Simulation summary

1. IrCo2RuSi4 (#6): LDA mean density of states in a window of roughly ±0.2 eV centred on EF 0.373 states/eV per atom
2. LaTiO2Te (#123): rSCAN mean density of states in a window of roughly ±0.2 eV centred on EF 0.426 states/eV per atom
3. MoNbSe4 (#187), external pressure of 6 GPa: PBE+D3(BJ) mean density of states in a window of roughly ±0.2 eV centred on EF 0.434 states/eV per atom
4. RuCo3Si4 (#146): WC (remark: doubtful: the smearing may have much effect on the result) mean density of states in a window of roughly ±0.2 eV centred on EF 0.752 states/eV per atom, spin polarization near EF -4.66 %, largest local spin magnetic moment μ_spin 0.044 μ_B
5. Cr (#229), external pressure of 9 GPa: r²SCAN mean density of states in a window of roughly ±0.2 eV centred on EF 0.595 states/eV per atom, mean Fermi velocity ⟨vF⟩ 5.860 10⁵ m/s, ħω_p (directional average) 7.505 eV, ρ0λ averaged over transport directions 5.792 10⁻¹⁶ Ω m²
6. NbMoS4, two-dimensional crystal: GFN1-xTB (tight binding) mean density of states in a window of roughly ±0.2 eV centred on EF 0.829 states/eV per atom, average in-plane Young's modulus of the sheet 66.01 N/m
7. Ga5Sb4Bi (#119), cell parameters taken from In5Sb4Bi: GGA-PBE (remark: doubtful) mean density of states in a window of roughly ±0.2 eV centred on EF 0.108 states/eV per atom
8. HfPb (Pm-3m): GGA-PBEsol mean density of states in a window of roughly ±0.2 eV centred on EF 1.216 states/eV per atom
9. ordered TaW0.5Mo1.5 (#38), +4.5% shear, axes [001] and [100]: GGA-PBE mean density of states in a window of roughly ±0.2 eV centred on EF 0.518 states/eV per atom, energy relative to the unstrained structure 11.51 meV/atom, shear stress σs 4.963 GPa
10. VTaO4 (#65), external pressure of 20 GPa: AM05 mean density of states in a window of roughly ±0.2 eV centred on EF 0.566 states/eV per atom, spin polarization near EF 86.20 %, largest local spin magnetic moment μ_spin 1.426 μ_B
11. SnSb (#123), uniaxially strained by +1.5% along [110]: WC mean density of states in a window of roughly ±0.2 eV centred on EF 0.539 states/eV per atom, energy relative to the unstrained structure 0.287 meV/atom, longitudinal stress in uniaxial tension (+) or compression (−) 0.112 GPa
12. Y2MoN2O2 (#187), external pressure of 2.5 GPa: PW91 mean density of states in a window of roughly ±0.2 eV centred on EF 0.278 states/eV per atom
13. B2 AuZn, +1.5% shear, axes [001] and [110]: GGA-PBE mean density of states in a window of roughly ±0.2 eV centred on EF 0.241 states/eV per atom, mean Fermi velocity ⟨vF⟩ 15.16 10⁵ m/s, energy relative to the unstrained structure 0.539 meV/atom, shear stress σs 0.744 GPa
14. CuAsTe2 (R-3m): r²SCAN mean density of states in a window of roughly ±0.2 eV centred on EF 0.336 states/eV per atom
15. cubic V3Si: WC mean density of states in a window of roughly ±0.2 eV centred on EF 1.478 states/eV per atom
16. V2O2Se (#109), external pressure of 1.5 GPa: GGA-PBEsol mean density of states in a window of roughly ±0.2 eV centred on EF 0.850 states/eV per atom, spin polarization near EF 20.50 %, largest local spin magnetic moment μ_spin 1.078 μ_B
17. ordered Cd3As1.5Sb0.5 (#166): revTPSS mean density of states in a window of roughly ±0.2 eV centred on EF 0.217 states/eV per atom
18. MoSb (#194), cell parameters taken from CrSb: r²SCAN mean density of states in a window of roughly ±0.2 eV centred on EF 0.651 states/eV per atom, mean Fermi velocity ⟨vF⟩ 4.183 10⁵ m/s, spin polarization near EF 13.32 %, largest local spin magnetic moment μ_spin 1.708 μ_B
19. Cd2Bi (#191): GGA-PBE (remark: doubtful) mean density of states in a window of roughly ±0.2 eV centred on EF 0.520 states/eV per atom
20. bcc Fe (Im-3m): r²SCAN mean density of states in a window of roughly ±0.2 eV centred on EF 0.749 states/eV per atom, mean Fermi velocity ⟨vF⟩ 4.411 10⁵ m/s, spin polarization near EF -67.59 %, largest local spin magnetic moment μ_spin 2.691 μ_B; vs measured: ordered moment 2.2 μB (for Fe, polarized neutron diffraction)
21. MoRuSe2Te2 (#10), external pressure of 2 GPa: GGA-PBE mean density of states in a window of roughly ±0.2 eV centred on EF 0.436 states/eV per atom
22. ordered Hf0.6Ti0.4N (#166), under biaxial strain of -2.4% in the (0001) plane, other dimensions fixed: GGA-PBE mean density of states in a window of roughly ±0.2 eV centred on EF 0.378 states/eV per atom, mean biaxial stress (tension positive) -16.29 GPa
23. ordered W0.5Mo1.5IrPt (#25), uniaxially strained by +3.6% along [010]: RPBE mean density of states in a window of roughly ±0.2 eV centred on EF 0.584 states/eV per atom
24. Sn (#221): GGA-PBEsol mean density of states in a window of roughly ±0.2 eV centred on EF 0.554 states/eV per atom, mean Fermi velocity ⟨vF⟩ 13.36 10⁵ m/s
25. Cu (Fm-3m): PW91 mean density of states in a window of roughly ±0.2 eV centred on EF 0.292 states/eV per atom, mean Fermi velocity ⟨vF⟩ 11.30 10⁵ m/s
26. δ2-MoN, under biaxial strain of +2.25% in the (11-20) plane, other dimensions fixed: r²SCAN mean density of states in a window of roughly ±0.2 eV centred on EF 0.500 states/eV per atom, mean Fermi velocity ⟨vF⟩ 6.674 10⁵ m/s, energy relative to the unstrained structure 27.38 meV/atom, mean biaxial stress (tension positive) 18.76 GPa
27. MnFeNi6 (#123): GGA-PBEsol mean density of states in a window of roughly ±0.2 eV centred on EF 0.763 states/eV per atom, spin polarization near EF -32.89 %, largest local spin magnetic moment μ_spin 3.206 μ_B
28. KCrCl3 (#221): r²SCAN mean density of states in a window of roughly ±0.2 eV centred on EF 0.149 states/eV per atom, spin polarization near EF 100 %, largest local spin magnetic moment μ_spin 3.788 μ_B
29. W: GGA-PBE mean density of states in a window of roughly ±0.2 eV centred on EF 0.455 states/eV per atom, mean Fermi velocity ⟨vF⟩ 8.154 10⁵ m/s, Hill-averaged shear modulus GH 148.1 GPa, Hill-averaged Young's modulus 383.7 GPa, second-order elastic constant C11 531.0 GPa, second-order elastic constant C12 204.2 GPa; vs measured: shear modulus 150 GPa (approximate), Young's modulus 400 GPa (bcc), C11 522.4 GPa (single crystal, 300 K), C12 198 GPa (bcc, single crystal, 298 K)
30. KSn2SbF2 (#187), external pressure of 2 GPa: GGA-PBEsol mean density of states in a window of roughly ±0.2 eV centred on EF 0.123 states/eV per atom
31. ordered AuGaSe0.5Te1.5 (#25), external pressure of 4.5 GPa: GGA-PBE (remark: doubtful) mean density of states in a window of roughly ±0.2 eV centred on EF 0.383 states/eV per atom
32. Zr2PtNi (Amm2): LDA+SOC mean density of states in a window of roughly ±0.2 eV centred on EF 0.641 states/eV per atom, mean Fermi velocity ⟨vF⟩ 3.204 10⁵ m/s